Formula, Space group, System, Functional, Remark, Result, lab value
InGa2AlSe6, R3, +0.8% biaxial strain in the (0001) plane, PET-MAD-S 1.6 (machine-learned potential), -, "energy relative to the unstrained cell 1.309 meV/atom; mean in-plane stress, positive in tension 1.153 GPa", -
ζ′-Au5Sn, -, biaxially strained by -1.5% in the (0001) plane, DFT (PBEsol), "doubtful: the k-mesh, or the interpolation on it, may be too coarse", volume 17.8 Å³ per atom, unstrained Au5Sn (R32): volume 17.88 Å³/atom (diffraction)
Sr2BN2Cl, R-3m, on the lattice of Sr2BN2Br, HSE06@PBE, -, calculated band gap 3.51 eV, -
hexagonal WRu, P-6m2, -, DFT (PBEsol), -, density 16.28 g/cm³; mean distance to the nearest neighbour 2.724 Å; lattice constant a 2.754 Å; lattice constant c 4.423 Å; mean distance from the W site to its 12 nearest neighbours 2.739 Å, -
tetragonal Sr3FeWO7, I4mm, -, DFT (PBE), -, lattice constant a 3.929 Å; lattice constant c 21.66 Å; density 6.104 g/cm³; mean distance to the nearest neighbour 2.108 Å, -
rhombohedral La4Zr3O12, R-3, biaxially strained by +0.5% in the (0001) plane, DFT (PBEsol), -, lattice constant a 5.834 Å; lattice constant c 26.26 Å; density 6.574 g/cm³; mean distance to the nearest neighbour 2.145 Å; shortest distance from Zr to its first shell of neighbours 2.053 Å; longest distance from Zr to its first shell of neighbours 2.166 Å, -
trigonal ordered MoS1.5Te0.5, P3m1, -, DFT-LDA, doubtful: it includes the strain energy of another functional's geometry, energy of formation -0.85 eV per atom, -
hexagonal Pd6Ge2Si, P-62m, biaxially strained by +1.2% in the (0001) plane, DFT (PBE), -, volume 15.1 Å³ per atom, -